r2SCAN+rVV10 gives the neutral Mg vacancy in MgY$_{2}$ZrO$_{6}$ (magnesium yttrium zirconium oxide) (P2$_{1}$/c) (supercell size: 40 atoms) a total spin moment m$_{s}$ of the cell of 2 Bohr magnetons and a maximum atom-resolved spin moment of 0.326 Bohr magnetons.
MS0 predicts that a sheet of Zr4Se3Te5 (Pm) (1 layer) has a work function Φ of 4.92 eV.
MACE-MPA-0 (machine-learned potential) gives the (001) facet of Ta$_{2}$WC$_{3}$ (tantalum tungsten carbide) (I4/mmm) (6.6 Å thin film) a surface energy σ of 1.96 J m⁻².
PBEsol gives a neutral Nb interstitial in YNbO4 (P2/c) (24-atom cell) a calculated largest spacing between adjacent energy levels near the Fermi level of 2.017 eV and a calculated HOMO-LUMO energy gap ΔE$_{HL}$ of 0.000 eV. In experiments on undoped YNbO4 (monoclinic fergusonite, C2/c), the band gap is 4.56 eV (powder, 300 K, diffuse reflectance).
HSE06 gives Fe incorporated on the Ag sublattice (3-fold site) in Ag$_{5}$Pb$_{2}$O$_{6}$ (silver lead oxide) (P-31m) (1 in every 10 substituted) an average DOS within approximately ±0.4 eV of the Fermi level of 0.051 states/eV per atom, an electron spin polarization in an energy window around E$_{F}$ of -0.71 %, a total spin moment m$_{s}$ of the cell of 4.039 Bohr magnetons and a maximum atom-resolved spin moment of 3.487 Bohr magnetons.
PET-OMat-S (machine-learned potential) predicts that Ni$_{8}$In intermetallic (I4/mmm) (remark: without LO-TO splitting) has a top zone-centre optical mode of 267 cm-1.
PBEsol predicts that Fr$_{2}$CuF$_{5}$ (francium copper fluoride) (P4/mmm) (remark: doubtful: a reported test of magnetic order or of stability may not show what is said of it) has a maximum atom-resolved spin moment of 0.525 Bohr magnetons.
LDA predicts that the (10-10) facet of La$_{3}$BiSe$_{2}$ (lanthanum bismuth selenide) (P-3m1) (11.4 Å thin film) has an average DOS within approximately ±0.2 eV of the Fermi level of 0.617 states/eV per atom.
HSE06 predicts that Sc$_{4}$RhPd$_{2}$Ga intermetallic (R-3m) has a calculated bandgap energy of 0.00 eV.
HSE06 predicts that Mg4Au3Cu (R-3m) (remark: doubtful: it includes the strain energy of another functional's geometry) has a formation energy per atom of -0.48 eV per atom.
r2SCAN+rVV10 gives Bi incorporated on the W sublattice (site 1 of 3) in W$_{2}$SeTe$_{3}$ (P-6m2) (1 in every 12 substituted) an a of 3.560 Å, a length of lattice vector c of 27.61 Å, an average distance from the dopant site to its 6 nearest neighbors of 2.873 Å and a volumetric strain based on volume per atom of 3.798 %.
r2SCAN gives a neutral Sb vacancy (site 4 of 4) in InAlAsSb (Cm) (32-atom cell) an average nearest-neighbor outward relaxation at the defect site of -0.237 Å and a maximum displacement of a host atom from its unrelaxed position of 0.672 Å.
PBEsol predicts that the (11-20) facet of hexagonal palladium monotelluride (8.3 Å thin film) has an average DOS within approximately ±0.2 eV of the Fermi level of 0.501 states/eV per atom.
MS-B86bl gives the (100) facet of MoRh$_{4}$Pt$_{4}$ intermetallic (I4/mmm) (12.2 Å thin film) a work function Φ of 4.94 eV.
r2SCAN predicts that the neutral Pd vacancy (site 4 of 7) in Pd$_{14}$CuBi intermetallic (Amm2) (supercell size: 32 atoms) has an average nearest-neighbor outward relaxation at the defect site of -0.029 Å and a maximum displacement of a host atom from its unrelaxed position of 0.088 Å.
HSE06 gives the (010) facet of Nb$_{2}$WMo$_{3}$ intermetallic (Cmmm) (6.7 Å thin film) a calculated bandgap energy of 0.00 eV.
MACE-MPA-0 (machine-learned potential) predicts that MnFe2Co3 (P4/mmm) has a modulus of rigidity (Hill average) of 101.6 GPa, a Young's modulus (Voigt–Reuss–Hill average) of 261.3 GPa, a C$_{11}$ of 292.4 GPa, a C$_{12}$ of 156.7 GPa, a C$_{13}$ of 162.8 GPa and a C$_{33}$ of 279.6 GPa.
HSE06 gives As incorporated on the Nb sublattice in m-lanthanum orthoniobate (1 in every 4 substituted) (remark: doubtful: two programs disagree under PBEsol) a substitutional energy of 4.77 eV.
DD-RSH-CAM gives Bi incorporated on the Si sublattice (site 1 of 2) in kyanite (Al$_{2}$SiO$_{5}$) (1 in every 4 substituted) (remark: doubtful) a calculated largest spacing between adjacent energy levels near the Fermi level of 3.447 eV. When undoped Al2SiO5 (kyanite, P-1) is measured, the band gap is 9.4 eV (300 K, normal-incidence specular reflectance).
HSE06 gives Ir$_{3}$Cu$_{4}$Al$_{3}$ intermetallic (P2/m) (remark: doubtful: it includes the strain energy of another functional's geometry) a formation energy per atom of -0.31 eV per atom.
r2SCAN+D3(BJ) predicts that the (100) surface of AgCuIn2Se4 (I-42m) (5.9 Å film) has a conduction band minimum below the vacuum level of 4.84 eV.
HISS+SOC predicts that the (0001) facet of Sr$_{2}$PtIn$_{6}$ intermetallic (P-3m1) (12.6 Å thin film) (remark: doubtful) has an average DOS within approximately ±0.2 eV of the Fermi level of 0.552 states/eV per atom.
PBEsol+DMFT gives a slab cut parallel to the (100) plane of Ti$_{2}$Pd$_{2}$In intermetallic (around 11 Å in thickness, indices relative to the ordered structure's axes, outermost Pd exchanged for Pt) a max. long-lived d moment (PM state) of 0.549 Bohr magnetons, a highest instantaneous on-site magnetic moment of the d electrons of 1.689 Bohr magnetons and a quasi-particle mass in units of the bare band mass of 1.290.
r2SCAN+D3(BJ) predicts that YGa$_{3}$ intermetallic (R-3m) has an average DOS within approximately ±0.4 eV of the Fermi level of 0.281 states/eV per atom.